[PBEsol] ScTaO4 (scandium tantalate) (C2/c): computed minimum direct band gap = 3.818 eV
[PBE+D3] Mg6Zn2CN (P4/mmm): computed energy gap = 0.00 eV
[PBEsol] BO2N, two-dimensional structure, uniaxial ΔL/L0 = -1% along the in-plane direction orthogonal to a shortest lattice vector: strain energy Es = 0.944 meV atom⁻¹, uniaxial membrane stress (negative in compression) = -1.448 N/m
[HSE06] Al4PAs3 (Amm2), ε_biax = -2.4% in the (001) plane, all other strains zero: computed minimum direct band gap = 2.129 eV
[LDA] B2 CoFe (Pm-3m): density of electronic states g(E) within roughly 0.2 eV on either side of the Fermi level = 0.964 states/eV per atom, ⟨vF⟩ = 3.159 10⁵ m/s, DOS spin polarization near EF = -66.27 %, largest local magnetic moment (spin contribution) = 2.623 μB [experiment: ordered moment = 3 μB (CuZn type, for Fe, ordered state)]
[PBEsol] Pd4GeSi3 (P21/m): formation energy per atom = -0.60 eV/atom
[PBE] Si5GeN8 (Pm), +1.5% biaxial strain in the (001) plane: CBM effective mass = 0.45 m0
[PBEsol+D3] wurtzite zinc(II) selenide: cell volume per atom = 22.4 Å³/atom [experiment: volume = 22.39 Å³/atom (diffraction)]
[PBE] FeMnNi (I4mm) (remark: not the ground state): magnetization M = 1.24 Bohr magnetons per atom
[SevenNet-l3i5 (machine-learned potential)] SnSiO3 (P2/c): GH = 43.61 GPa, Hill Young's modulus EH = 107.3 GPa, ω_max(Γ) of the simulation cell = 999.8 1/cm, ν_VRH = 0.230, longitudinal wave speed cL in a polycrystal = 5.186 km/s, vt (polycrystal) = 3.071 km/s
[rev-vdW-DF2] Ta2Si3C3Sn2 (R3m): crystal density = 7.799 g/cc, nearest-neighbor distance averaged over all atoms = 2.151 Å, unit cell dimension a = 3.130 Å, unit cell dimension c = 54.18 Å, avg. 1NN shell distance (Ta site) = 2.973 Å
[PBEsol] BaGeCO (R3m): cell volume per atom = 19.6 Å³/atom
[PBEsol] Si6C4SnGe (P1), (001) in-plane biaxial strain of -0.5% (remark: doubtful: it relaxed to a cell whose proportions differ from the given one's by over 8%): cell volume per atom = 13.4 Å³/atom
[PET-OMat-S (machine-learned potential)] InGaSb2 (P3m1), +2% uniaxial strain along [11-20], other dimensions held: frequency of the lowest Γ-point optical mode (negative values denote imaginary frequencies) = 33.37 1/cm
[PBE] ZrSnTe4, two-dimensional structure: nearest-neighbor distance averaged over all atoms = 2.923 Å, height difference Δz between the highest and lowest atoms = 3.575 Å, unit cell dimension a = 3.980 Å, cell length b = 7.261 Å, average distance from the Te site to its 3 nearest neighbors = 2.955 Å
[r2SCAN] Fe2Pt3Ni3 (Cmmm): magnetization M = 1.31 Bohr magnetons per atom